First-principles data

ScGe (space group Cmcm), +1.6% (001) biaxial strain, out-of-plane dimension fixed by PBEsol => density of states within about 0.2 eV of the Fermi level 0.507 states/eV per atom, mean Fermi velocity 4.444 10⁵ m/s, energy relative to the unstrained cell 6.887 meV/atom, mean in-plane stress, positive in tension 3.506 GPa
ordered In0.6Al0.4Sb0.2As0.8 (space group R3m) by r²SCAN => theoretical band gap 0.00 eV
ordered Sc0.5Al0.5N (space group R3m) by PET-OMAD-S (machine-learned potential) (remark: without LO-TO splitting) => highest zone-center phonon 762 cm⁻¹
Hf3Se2 (space group I4/mmm) by rVV10 => density of states within about 0.2 eV of the Fermi level 0.333 states/eV per atom, shear modulus (Hill average) 44.13 GPa, Young's modulus (Hill average) 107.5 GPa, elastic constant C11 177.9 GPa, elastic constant C12 89.91 GPa, elastic constant C13 26.84 GPa
Cs2AgBiBr6 (space group Fm-3m) by HSE06 => theoretical smallest direct gap 3.259 eV; vs measured: Cs2AgBiBr6 (Fm-3m): smallest direct gap = 2.5 eV (film, optical absorption)
ZrMoSe3Te (space group P3m1), +3% shear strain between [1-100] and [0001] by HSE06 => density of states within about 0.2 eV of the Fermi level 0.233 states/eV per atom
Ba2IrCu (space group R3m), (0001) plane strained biaxially by -0.75% by PBEsol (remark: doubtful) => mean Fermi velocity 2.759 10⁵ m/s
BeZnS2 (space group P-4m2) by LDA (remark: doubtful: it includes the strain energy of another functional's geometry) => formation energy -1.01 eV per atom
Rh2Co3Ni (space group C2/m), uniaxial ε_[001] = +2%, ε_⊥ = 0 by HSE12s => density of states within about 0.2 eV of the Fermi level 0.301 states/eV per atom, spin polarisation near the Fermi level -8.57 %, largest spin moment on one atom 2.566 μB, energy relative to the unstrained cell 3.011 meV/atom, uniaxial stress, positive in tension 3.502 GPa
AlBN2 (space group Pm), -1% [100] uniaxial strain by LDA (remark: doubtful: it relaxed to a cell whose proportions differ from the given one's by over 8%) => lowest optical phonon at the zone centre (negative if imaginary) 265.1 cm⁻¹
LiBeAs (space group P4/nmm) by GW (G0W0 from PBE) => theoretical smallest direct gap 1.984 eV
KLaSe2 (space group P63/mmc) by BEEF-vdW => elastic Debye temperature 214.4 K